Computed values

PET-OMat-S (machine-learned potential) gives Ta5Cr4Co [P4/mmm] a Hill-averaged shear modulus GH of 68.63 GPa, an aggregate Young's modulus Y (VRH) of 185.8 GPa, a second-order elastic constant C11 of 340.6 GPa, a second-order elastic constant C12 of 151.2 GPa, a second-order elastic constant C13 of 142.8 GPa and a second-order elastic constant C33 of 348.8 GPa. GFN1-xTB (tight binding) predicts that SiC (silicon carbide) [Pnnm] has a Hill-averaged shear modulus GH of 121.9 GPa, an aggregate Young's modulus Y (VRH) of 304.1 GPa, a Voigt-Reuss-Hill Poisson ratio ν_VRH of 0.247, a polycrystalline longitudinal sound velocity of 11.23 km s⁻¹, a transverse sound velocity vt of the polycrystalline aggregate of 6.505 km s⁻¹ and a Debye temperature from elastic wave velocities of 950.7 K. As measured, SiC (mixed 4H and 6H, P63mc) has a Young's modulus of 435 GPa (ceramic, 1.5 wt% C added, about 0.6 wt% O in powder). As measured, SiC (phase not stated) has a shear modulus of 192 GPa, a longitudinal speed of sound of 12.18 km/s (ceramic, SiC-B grade, density 3.23 g/cm3), a transverse speed of sound of 7.54 km/s (ceramic, armour-grade tile, density 3.152 g/cm3, ultrasonic) and a Debye temperature of 1200 K (298 K). As measured, SiC (α, wurtzite, P63mc) has a Poisson's ratio of 0.16. GGA-PBEsol predicts that PbPtO3 [Cmcm] has a Hill-averaged shear modulus GH of 49.06 GPa, an aggregate Young's modulus Y (VRH) of 130.6 GPa, a transverse sound velocity vt of the polycrystalline aggregate of 2.056 km s⁻¹ and a Debye temperature from elastic wave velocities of 292.8 K. PET-OMat-S (machine-learned potential) predicts that Y5AuIn4 [P4/mmm] has a Hill-averaged shear modulus GH of 27.82 GPa, an aggregate Young's modulus Y (VRH) of 72.32 GPa, a second-order elastic constant C11 of 84.56 GPa, a second-order elastic constant C12 of 44.28 GPa, a second-order elastic constant C13 of 52.05 GPa and a second-order elastic constant C33 of 76.50 GPa. SevenNet-0 (machine-learned potential) gives Mn5Ta [P-62m] a Hill-averaged shear modulus GH of 44.57 GPa, an aggregate Young's modulus Y (VRH) of 126.2 GPa, a second-order elastic constant C11 of 293.8 GPa, a second-order elastic constant C12 of 222.2 GPa, a second-order elastic constant C13 of 216.7 GPa and a second-order elastic constant C33 of 367.7 GPa. MACE-MPA-0 (machine-learned potential) gives CrPt3 [P63/mmc] a Hill-averaged shear modulus GH of 79.73 GPa, an aggregate Young's modulus Y (VRH) of 214.0 GPa, a second-order elastic constant C11 of 392.7 GPa, a second-order elastic constant C12 of 178.1 GPa, a second-order elastic constant C13 of 138.7 GPa and a second-order elastic constant C33 of 347.8 GPa. PET-OMat-S (machine-learned potential) gives ScPd6Te [P4/mmm] a Hill-averaged shear modulus GH of 41.88 GPa, an aggregate Young's modulus Y (VRH) of 113.8 GPa, a second-order elastic constant C11 of 177.8 GPa, a second-order elastic constant C12 of 114.3 GPa, a second-order elastic constant C13 of 112.5 GPa and a second-order elastic constant C33 of 172.0 GPa. EAM (force field) predicts that ZrPdAl [Imma] has a Hill-averaged shear modulus GH of 36.89 GPa, an aggregate Young's modulus Y (VRH) of 101.8 GPa, a Voigt-Reuss-Hill Poisson ratio ν_VRH of 0.379, a polycrystalline longitudinal sound velocity of 5.255 km s⁻¹, a transverse sound velocity vt of the polycrystalline aggregate of 2.318 km s⁻¹ and a Debye temperature from elastic wave velocities of 296.6 K. PET-OMat-S (machine-learned potential) predicts that Cu3AuZn [C2/c] has a Hill-averaged shear modulus GH of 27.67 GPa, an aggregate Young's modulus Y (VRH) of 77.54 GPa, a Voigt-Reuss-Hill Poisson ratio ν_VRH of 0.401, a polycrystalline longitudinal sound velocity of 3.889 km s⁻¹, a transverse sound velocity vt of the polycrystalline aggregate of 1.580 km s⁻¹ and a Debye temperature from elastic wave velocities of 223.3 K. PET-OMat-S (machine-learned potential) gives ScCu4As2 [P4_2/mnm] a Hill-averaged shear modulus GH of 39.48 GPa, an aggregate Young's modulus Y (VRH) of 105.8 GPa, a second-order elastic constant C11 of 156.2 GPa, a second-order elastic constant C12 of 87.73 GPa, a second-order elastic constant C13 of 79.70 GPa and a second-order elastic constant C33 of 185.7 GPa. MACE-MPA-0 (machine-learned potential) gives MnRh5Au2 [I4/mmm] (remark: not the ground state) a Hill-averaged shear modulus GH of 74.02 GPa, an aggregate Young's modulus Y (VRH) of 196.0 GPa, a second-order elastic constant C11 of 255.1 GPa, a second-order elastic constant C12 of 157.1 GPa, a second-order elastic constant C13 of 147.1 GPa and a second-order elastic constant C33 of 253.8 GPa. GGA-PBEsol predicts that PtCuO2 [P2/m] (on the lattice of PtAgO2) has a Hill-averaged shear modulus GH of 35.13 GPa, an aggregate Young's modulus Y (VRH) of 91.43 GPa, a Voigt-Reuss-Hill Poisson ratio ν_VRH of 0.301, a polycrystalline longitudinal sound velocity of 3.700 km s⁻¹, a transverse sound velocity vt of the polycrystalline aggregate of 1.972 km s⁻¹ and a Debye temperature from elastic wave velocities of 276.5 K. PET-OMat-S (machine-learned potential) predicts that delta-Ni2Al3 has a Hill-averaged shear modulus GH of 84.46 GPa, an aggregate Young's modulus Y (VRH) of 208.9 GPa, a second-order elastic constant C11 of 235.8 GPa, a second-order elastic constant C12 of 87.89 GPa, a second-order elastic constant C13 of 64.80 GPa and a second-order elastic constant C33 of 285.5 GPa. In the lab, Ni2Al3 (P-3m1) shows a Young's modulus of 229 GPa (nanoindentation). PET-MAD-S 1.6 (machine-learned potential) predicts that Nb4Ru5Pt [C2/m] has a Hill-averaged shear modulus GH of 99.12 GPa, an aggregate Young's modulus Y (VRH) of 258.1 GPa, a Voigt-Reuss-Hill Poisson ratio ν_VRH of 0.302, a polycrystalline longitudinal sound velocity of 5.525 km s⁻¹, a transverse sound velocity vt of the polycrystalline aggregate of 2.943 km s⁻¹ and a Debye temperature from elastic wave velocities of 392.1 K. PET-MAD-S 1.6 (machine-learned potential) gives La2YBiSb [Pmc2_1] a Hill-averaged shear modulus GH of 30.16 GPa, an aggregate Young's modulus Y (VRH) of 75.41 GPa, a Voigt-Reuss-Hill Poisson ratio ν_VRH of 0.250, a polycrystalline longitudinal sound velocity of 3.567 km s⁻¹, a transverse sound velocity vt of the polycrystalline aggregate of 2.059 km s⁻¹ and a Debye temperature from elastic wave velocities of 213.1 K. MACE-MPA-0 (machine-learned potential) predicts that La2Mo2Al2C [C2/m] has a Hill-averaged shear modulus GH of 35.57 GPa, an aggregate Young's modulus Y (VRH) of 94.27 GPa, a Voigt-Reuss-Hill Poisson ratio ν_VRH of 0.325, a polycrystalline longitudinal sound velocity of 4.669 km s⁻¹, a transverse sound velocity vt of the polycrystalline aggregate of 2.377 km s⁻¹ and a Debye temperature from elastic wave velocities of 291.2 K.